{"formula": "S2SnSr", "sg": "Cm", "xc": "DFT-PBEsol", "volume [Å³ per atom]": 26}
{"formula": "BaSrMgWO6", "sg": "F-43m", "case": "at 7.5 GPa", "xc": "DFT-r2SCAN", "volume [Å³ per atom]": 12}
{"formula": "ClFRb", "sg": "I4/mmm", "xc": "DFT-PBEsol", "volume [Å³ per atom]": 24}
{"formula": "AgNaS4Y2", "sg": "Pm", "xc": "PET-OMat-S (machine-learned potential)", "volume [Å³ per atom]": 24}
{"formula": "Ge5Si3", "sg": "Pm", "case": "+1.2% biaxial strain in the (001) plane", "xc": "DFT-PBEsol", "volume [Å³ per atom]": 22}
{"formula": "Al2AsGaP2", "sg": "P3m1", "case": "+2% uniaxial strain along [11-20]", "xc": "DFT-PBEsol", "volume [Å³ per atom]": 21}
{"formula": "As3In4P", "sg": "Cm", "xc": "DFT (LDA)", "volume [Å³ per atom]": 27}
{"formula": "Al2As2InN", "sg": "Cm", "xc": "MACE-MPA-0 (machine-learned potential)", "remark": "doubtful: it relaxed to a cell whose proportions differ from the given one's by over 8%", "volume [Å³ per atom]": 19}
{"formula": "Ir2MoRu4W", "sg": "Amm2", "xc": "PET-OMAD-S (machine-learned potential)", "volume [Å³ per atom]": 14}
{"formula": "CsLiMnTe2", "sg": "I-4m2", "case": "-0.8% biaxial strain in the (001) plane", "xc": "HSEsol", "remark": "not the ground state", "volume [Å³ per atom]": 32}
{"formula": "Ag2ClCs3", "sg": "P4/mmm", "xc": "DFT-HSE06", "volume [Å³ per atom]": 43}
{"formula": "AgO4PZn", "sg": "I-4", "experiment": "AgO4PZn (P21/c): volume = 14.08 Å³/atom (296 K, diffraction)", "xc": "MACE-MPA-0 (machine-learned potential)", "volume [Å³ per atom]": 14}
{"formula": "BaGeLi2S2Se2", "sg": "Fmm2", "xc": "DFT-r2SCAN", "volume [Å³ per atom]": 24}
{"formula": "CsCl2", "sg": "C2/m", "xc": "DFT-HSE06", "volume [Å³ per atom]": 43}
{"formula": "CoFeP2Pd2", "sg": "P-4m2", "xc": "DFT-HSE06", "volume [Å³ per atom]": 12}
{"formula": "CdS7Zn6", "sg": "R3m", "xc": "PET-OMat-S (machine-learned potential)", "volume [Å³ per atom]": 21}